DFT results

Crystal & Symmetry & Case & measured & Functional & Remark & Result \\
\hline
Nb1 S2 Sb1 & P-6m2 & - & - & r2SCAN+rVV10 & - & net moment 0.00 μB per atom \\
B8 Hf3 Hg2 N1 Pb1 Sc3 & P31m & - & - & DFT-r2SCAN & - & net moment 0.00 μB per atom \\
alpha-lithium aluminate & - & neutral $\mathrm{V_{Al}}$ center, Al-rich & - & DFT-r2SCAN & - & defect formation energy 12.59 eV \\
LuHO & Pnma & - & - & DFT-r2SCAN & - & volume 11.7 Å³ per atom \\
Ba1 Si1 Zn1 & P-6m2 & - & - & DFT-r2SCAN & - & bulk modulus 48 GPa \\
Nb7V8AsO32 & P1 & - & - & DFT-HSE06 & - & energy of formation -2.63 eV per atom \\
Ba6 Bi3 K1 Sr1 Te3 (13-41) & R3 & - & - & r2SCAN+rVV10 & - & surface energy 0.61 J/m² \\
BaAg2SiO4 & I222 & - & - & DFT-HSE06 & - & calculated band gap 2.04 eV \\
H1 La1 O4 Se1 Y2 & R-3m & - & - & optB86b-vdW & - & volume 15.6 Å³ per atom \\
Ir1 Pt1 & C2/m & - & - & revTPSS & - & volume 14.5 Å³ per atom \\
F8 Ge1 Mn1 & C2/m & - & - & r2SCAN+rVV10 & - & energy above competing phases 28 meV/atom \\
Al5 As3 S2 Se1 & Pmc2$_1$ & - & - & r2SCAN+rVV10 & - & volume 23.1 Å³ per atom \\
Cs1 Cu3 O2 (0001) & P-3m1 & - & - & DFT-r2SCAN & - & surface energy 0.29 J/m² \\
rubidium carbonate (Rb$_2$CO$_3$) & P2$_1$/c & - & - & DFT-HSE06 & - & calculated least direct gap 5.61 eV; calculated band gap with spin-orbit coupling 5.60 eV \\
Ca2 Na3 O6 Ta1 & Fddd & - & - & DFT-r2SCAN & - & density 4.65 g/cm³; energy above competing phases -17 meV/atom; cohesive energy 5.47 eV/atom \\
ordered WTeSe$_{0.5}$S$_{0.5}$ & P2$_1$/c & - & - & DFT-HSE06 & - & calculated band gap 1.28 eV \\
Hg1 Pt35 S36 & Pmmm & - & - & r2SCANh & - & calculated band gap with spin-orbit coupling 1.30 eV; density 10.06 g/cm³; energy above competing phases 10 meV/atom \\
L12 trititanium aluminide & Pm-3m & - & Ti3Al (P63/mmc): volume = 16.72 Å³/atom (300 K, diffraction) & DFT-r2SCAN & - & volume 16.6 Å³ per atom \\
La3Si2O & C2/c & - & - & DFT-r2SCAN & - & energy of formation -1.50 eV per atom \\
scandium tantalate (ScTaO$_4$) & C2/m & - & - & DFT-HSE06 & - & calculated least direct gap 5.83 eV \\
Al1 Co5 Ni1 W1 & P4/mmm & - & - & DFT-r2SCAN & - & density 10.21 g/cm³; energy above competing phases 119 meV/atom; cohesive energy 5.03 eV/atom; states at Fermi level 0.50 per eV per atom \\
Mg2 O7 Zn5 & Cc & - & - & DFT-HSE06 & - & volume 11.9 Å³ per atom \\
Ta6AlBi & P4/mmm & - & - & DFT-r2SCAN & - & mean surface energy of the equilibrium shape 0.55 J/m²; share of the equilibrium shape on its main form of face 82 %; flatness of the equilibrium shape 8.35; elongation of the equilibrium shape 1; sphericity of the equilibrium shape 0.48 \\
titanium dioxide (TiO$_2$) & I4/mmm & (110) face & TiO2 (P42/mnm): ionisation energy = 8.2 eV ((110) face) & DFT-r2SCAN & - & ionization potential 7.12 eV \\
As1 O4 Sb1 & C222$_1$ & - & - & DFT-HSE06 & - & energy of formation -1.25 eV per atom \\
Ga2 N4 Sn1 Zn1 & Pmn2$_1$ & - & - & r2SCAN+rVV10 & - & volume 12.3 Å³ per atom \\
WMoTeSe3 & Cm & - & - & DFT-HSE06 & - & calculated least direct gap 1.19 eV; calculated band gap with spin-orbit coupling 0.90 eV; density 7.38 g/cm³; energy above competing phases 27 meV/atom \\
Cu2 O11 Ti5 & P-1 & - & - & DFT-r2SCAN & - & density 3.94 g/cm³; energy above competing phases 66 meV/atom; cohesive energy 6.26 eV/atom \\
La2 O9 Si3 & P6$_3$/m & - & - & DFT-r2SCAN & - & energy of formation -3.35 eV per atom \\
titanium nitride (TiN) & - & (100) face, sites: 1 & - & RPA, on RPBE's structures & - & adsorption energy of H in the RPA 0.29 eV \\
Ti2Ru4SnSi & P4/mmm & - & - & the study of doping limits (r2SCAN, against HSE06's band edges) & - & p-type doping limit above the valence-band top -1.93 eV; n-type doping limit below the conduction-band bottom 0.24 eV \\
TbYSb2 & P4/mmm & interstitial H & - & r2SCAN+rVV10 & 4f moments left out & change of the cell's net moment with one H atom added 0.00 μB \\